First-principles data

* Cs$_{2}$Sb (Pnma): r²SCAN r2SCAN gap without the coupling 0.64 eV
* YAlSe$_{3}$ (Ama2): r²SCAN r2SCAN gap without the coupling 2.30 eV
* Sr$_{2}$IBrF$_{2}$ (P4mm): r²SCAN r2SCAN gap without the coupling 5.20 eV
* B$_{8}$O (Pm): r²SCAN r2SCAN gap without the coupling 2.19 eV
* Sr$_{2}$SiS$_{4}$ (Pnma): r²SCAN r2SCAN gap without the coupling 3.47 eV; vs measured: Sr2SiS4 (monoclinic P21/m): band gap 4.35 eV (powder, diffuse reflectance)
* Bi(HSeO$_{3}$)(SeO$_{3}$) (Cc): r²SCAN r2SCAN gap without the coupling 4.05 eV
* CsCuCdO2 (P2/c, no. 13): r²SCAN r2SCAN gap without the coupling 1.88 eV
* Cs4AuH3 (Pmmm): r²SCAN r2SCAN gap without the coupling 1.83 eV
* KCd$_{2}$Zn$_{2}$P$_{3}$ (R-3m): r²SCAN r2SCAN gap without the coupling 0.79 eV
* C$_{6}$H$_{16}$Ag$_{2}$Cl$_{4}$N$_{2}$ (P2$_{1}$/c): r²SCAN r2SCAN gap without the coupling 3.46 eV
* KHS4 (P-1): r²SCAN r2SCAN gap without the coupling 1.41 eV
* Cs$_{2}$TlBi (P2$_{1}$/m): r²SCAN r2SCAN gap without the coupling 0.53 eV
* Cu$_{4}$Ga$_{3}$AlSe$_{8}$ (P1): r²SCAN r2SCAN gap without the coupling 0.77 eV
* C13H9IN2O2 (P-1): r²SCAN r2SCAN gap without the coupling 2.00 eV
* Rb2CaHfTe4 (P2/m): r²SCAN r2SCAN gap without the coupling 0.65 eV
* C$_{12}$H$_{15}$Br$_{3}$ (P-1): r²SCAN r2SCAN gap without the coupling 3.31 eV
* Rb$_{4}$AuHBr$_{2}$ (P2/m): r²SCAN r2SCAN gap without the coupling 2.89 eV
* Y3TiO5(OH)3 (P21/m): r²SCAN r2SCAN gap without the coupling 4.45 eV
* K$_{2}$(N$_{3}$)Br (P4/mbm): r²SCAN r2SCAN gap without the coupling 4.42 eV
* C$_{12}$H$_{32}$N$_{2}$O$_{9}$ (C2): r²SCAN r2SCAN gap without the coupling 5.30 eV
* cubic double perovskite Rb2NaBiF6: r²SCAN r2SCAN gap without the coupling 5.53 eV
* K$_{2}$B$_{2}$S$_{5}$ (Pnma): r²SCAN r2SCAN gap without the coupling 3.05 eV
* Li$_{4}$GeSiO$_{6}$ (C2): r²SCAN r2SCAN gap without the coupling 6.06 eV
* CaMg2OsH8 (P-3m1): r²SCAN r2SCAN gap without the coupling 3.42 eV